Simulation summary

Compound, Symmetry, System, Method, Volume [Å³ per atom], lab value
2H-YCuO2, "P6_3/mmc, hexagonal", +0.8% equibiaxial strain in (10-10), WC, 15.3, -
orthorhombic ordered Sn0.25Si0.75, "Imm2, orthorhombic", -, vdW-DF3-opt1, 23.4, -
rhombohedral CaCd2ZnSe4, "R3m, rhombohedral", -, HSE06 hybrid DFT, 29.0, -
monoclinic Ag4InBi3Sb4, "Pm, monoclinic", -, optB88-vdW, 25.8, -
orthorhombic PbO2, "Pnnm, orthorhombic", 3 GPa, DFT (PBEsol), 13.8, PbO2 (P42/mnm) at ambient pressure: volume 13.87 Å³/atom (diffraction)
orthorhombic Pt2CuIn, "Cmmm, orthorhombic", -, optPBE-vdW, 16.2, -
cubic Ba2ErPO6, "Fm-3m, cubic", -, DFT (PBEsol), 12.6, -
Mg2CdZnO4, R3m, +2% uniaxial strain along [0001], MACE-MPA-0 (machine-learned potential), 10.8, -
monoclinic MoTiSiGe3, "C2, monoclinic", -, DFT (PBEsol), 14.8, -
hexagonal ScNiSi, "P-62m, hexagonal", -, r2SCAN meta-GGA, 14.5, ScNiSi (Pnma): volume 14.81 Å³/atom (diffraction)
tetragonal Cs2MgH4, "I4/mmm, tetragonal", uniaxially strained by +1.6% along [100], DFT (PBEsol), 18.9, unstrained Cs2MgH4 (Pnma): volume 23.59 Å³/atom (diffraction)
hexagonal Ag2SbTe, "P-6m2, hexagonal", -, HSE06 hybrid DFT, 24.4, -
Ag6Ga, C2/m, -, MACE-MPA-0 (machine-learned potential), 17.8, -
Pb4ZnTeSe4, I4/m, -, PET-OMAD-S (machine-learned potential), 27.2, -
trigonal CaCd2Sb2, "P-3m1, trigonal", 4 GPa, BEEF-vdW, 27.7, CaCd2Sb2 (P-3m1) at ambient pressure: volume 28.44 Å³/atom (diffraction)
cubic MgZrIrIn, "F-43m, cubic", -, DFT-LDA, 17.2, -
rutile GeO2, "P4_2/mnm, tetragonal", +1% equibiaxial strain in (110), DFT-LDA, 9.6, unstrained GeO2 (P42/mnm): volume 9.26 Å³/atom (diffraction)
trigonal ordered Ga0.5Al0.5As0.5Sb0.5, "P3m1, trigonal", 2 GPa, DFT-LDA, 24.3, -
rhombohedral Na2PbSnCl6, "R3, rhombohedral", -, CHGNet 0.3.0 (machine-learned potential), 28.8, -
Ti5Pd, Cmmm, -, r2SCAN meta-GGA, 16.5, -
rhombohedral InGaO3, "R3c, rhombohedral", +0.75% equibiaxial strain in (0001), PET-MAD-S 1.6 (machine-learned potential), 11.1, unstrained InGaO3 (P63/mmc): volume 11.42 Å³/atom (diffraction)
tetragonal AcZn2VN4, "I-42m, tetragonal", -, DFT (PBEsol), 13.0, -
B19 TiPt, Pmma, -, optB86b-vdW, 15.4, TiPt (Pm-3m): volume 16.26 Å³/atom (diffraction)
hexagonal Li3Sb, P63/mmc, -, PBEsol+D3(BJ), 18.1, volume 19.88 Å³/atom (diffraction)